trigonal Al2AsSb in P3m1; PET-MAD-S 1.6 (machine-learned potential); C44: 27.25 GPa; Hill-averaged Poisson ratio: 0.267; Vickers hardness (empirical model): 4.884 GPa; polycrystalline P-wave velocity: 5.060 km/s; isotropic aggregate VS: 2.853 km/s; elastic Debye temperature θD: 318.2 K
trigonal ZrSb2O6F2 in P-3m1; SevenNet-0+D3(BJ) (machine-learned potential); C44: 23.86 GPa; Hill-averaged Poisson ratio: 0.279
tetragonal TaV4 in I4/m; PET-MAD-S 1.6 (machine-learned potential); C44: 18.69 GPa; highest phonon frequency at q = 0 for the cell used in the calculation: 232.2 1/cm; Hill-averaged Poisson ratio: 0.410; polycrystalline P-wave velocity: 4.576 km/s; isotropic aggregate VS: 1.790 km/s; elastic Debye temperature θD: 247.0 K
V5Mo2 in I4/mmm; PET-OMAD-S (machine-learned potential); C44: 9.08 GPa; Hill-averaged Poisson ratio: 0.436; polycrystalline P-wave velocity: 5.366 km/s; isotropic aggregate VS: 1.809 km/s; elastic Debye temperature θD: 256.9 K
tetragonal MoRuNi2 in I-4m2; MACE-MPA-0 (machine-learned potential); C44: 124.2 GPa; Hill-averaged Poisson ratio: 0.332; polycrystalline P-wave velocity: 5.994 km/s; isotropic aggregate VS: 3.009 km/s; elastic Debye temperature θD: 429.0 K
tetragonal Ca3Pd2Au in P4/mmm; MACE-MPA-0 (machine-learned potential); C44: 24.14 GPa; Hill-averaged Poisson ratio: 0.317; polycrystalline P-wave velocity: 3.559 km/s; isotropic aggregate VS: 1.841 km/s; elastic Debye temperature θD: 216.9 K
cubic TaInF6 in Fm-3m; DFT (PBEsol); C44: 0.59 GPa; Hill-averaged Poisson ratio: 0.400
tetragonal K2PdH2 in I4/mmm; PET-OMat-S (machine-learned potential); C44: 8.04 GPa; Hill-averaged Poisson ratio: 0.246; polycrystalline P-wave velocity: 3.315 km/s; isotropic aggregate VS: 1.924 km/s; elastic Debye temperature θD: 229.2 K
hexagonal NaCdSb in P63/mmc; DFT (PBEsol); C44: 10.82 GPa; Hill-averaged Poisson ratio: 0.267; polycrystalline P-wave velocity: 2.929 km/s; isotropic aggregate VS: 1.652 km/s; elastic Debye temperature θD: 181.8 K [experimental value: NaCdSb (Pnma): longitudinal speed of sound = 2.836 km/s (ceramic, measured speed of sound), transverse speed of sound = 1.564 km/s (ceramic, measured speed of sound)]
NbFe4Au in F-43m; DFT (PBEsol); C44: 125.7 GPa; largest local spin magnetic moment μ_spin: 1.745 μ_B; Hill-averaged Poisson ratio: 0.285; polycrystalline P-wave velocity: 5.851 km/s; isotropic aggregate VS: 3.208 km/s; elastic Debye temperature θD: 458.1 K
Hg2Zn3SSe4 in R3m; DFT (PBEsol); C44: 18.10 GPa; Hill-averaged Poisson ratio: 0.343; polycrystalline P-wave velocity: 3.684 km/s; isotropic aggregate VS: 1.800 km/s; elastic Debye temperature θD: 208.2 K
rhombohedral TaNbW2C3 in R3m; PET-MAD-S 1.6 (machine-learned potential); C44: 99.56 GPa; Hill-averaged Poisson ratio: 0.318; polycrystalline P-wave velocity: 5.640 km/s; isotropic aggregate VS: 2.917 km/s; elastic Debye temperature θD: 427.1 K
cubic Mg2LuAg in F-43m; DFT (PBEsol); C44: 45.25 GPa; Hill-averaged Poisson ratio: 0.310; polycrystalline P-wave velocity: 3.760 km/s; isotropic aggregate VS: 1.974 km/s; elastic Debye temperature θD: 239.0 K
tetragonal VTa2B2 in P4/mbm; PET-OMAD-S (machine-learned potential); C44: 192.3 GPa; Hill-averaged Poisson ratio: 0.221; polycrystalline P-wave velocity: 6.170 km/s; isotropic aggregate VS: 3.692 km/s; elastic Debye temperature θD: 540.0 K
hexagonal Hf2N2Se in P63/mmc; PET-OMat-S (machine-learned potential); C44: 80.45 GPa; Hill-averaged Poisson ratio: 0.299; polycrystalline P-wave velocity: 5.075 km/s; isotropic aggregate VS: 2.718 km/s; elastic Debye temperature θD: 366.0 K
hexagonal LaPd2Al in P63/mmc; SevenNet-l3i5 (machine-learned potential); C44: 22.11 GPa; Hill-averaged Poisson ratio: 0.388; polycrystalline P-wave velocity: 3.994 km/s; isotropic aggregate VS: 1.708 km/s; elastic Debye temperature θD: 208.5 K